{"formula": "CoLi4F7", "sg": "F-43m", "case": "-0.75% biaxial strain in the (001) plane", "xc": "PET-OMat-S (machine-learned potential)", "ΔE vs. the undeformed cell [meV atom⁻¹]": 0.270, "average in-plane normal stress (+ tensile, − compressive) [GPa]": -0.470}
{"formula": "Ni2CoMnB2", "sg": "Fmm2", "xc": "PET-OMat-S (machine-learned potential)", "ΔEf [eV/atom]": -0.28}
{"formula": "Ge2Mo3C3Sn2", "sg": "P3m1", "xc": "rev-vdW-DF2", "lattice constant a [Å]": 3.342, "c-axis lattice parameter [Å]": 18.21, "ρ_calc [g cm⁻³]": 6.660, "average nearest-neighbor distance ⟨dNN⟩ [Å]": 2.237}
{"formula": "2H-tantalum(IV) sulfide", "xc": "r2SCAN+rVV10", "ΔEf [eV/atom]": -1.28, "observed": "formation enthalpy = -354 kJ/mol, or -1.223 eV/atom (powder, Kubaschewski's thermochemical tables)"}
{"formula": "hexagonal tungsten carbide", "case": "+1.5% biaxial strain in the (0001) plane", "xc": "LDA", "electronic density of states near the Fermi level (within about 0.2 eV) [states/eV per atom]": 0.164, "mean Fermi velocity ⟨vF⟩ [10⁵ m/s]": 5.049}
{"formula": "hcp yttrium", "case": "-1.5% uniaxial strain along [11-20]", "xc": "LDA", "remark": "without LO-TO splitting", "highest phonon wavenumber at q = 0 (without LO–TO splitting) [cm^-1]": 149}
{"formula": "Pt2SSeTe2", "sg": "P3m1", "xc": "PBE+D3(BJ)", "electronic density of states near the Fermi level (within about 0.2 eV) [states/eV per atom]": 0.496}
{"formula": "trivanadium tetrasulfide", "sg": "P6_3/m", "xc": "r²SCAN", "lattice constant a [Å]": 9.074, "c-axis lattice parameter [Å]": 3.244, "ρ_calc [g cm⁻³]": 4.034, "average nearest-neighbor distance ⟨dNN⟩ [Å]": 2.334, "shortest S–neighbor distance in the first coordination shell [Å]": 2.316, "distance from S to its farthest first-shell neighbor [Å]": 2.525, "observed": "a = 9.104, c = 3.297 Å (170 K, diffraction)"}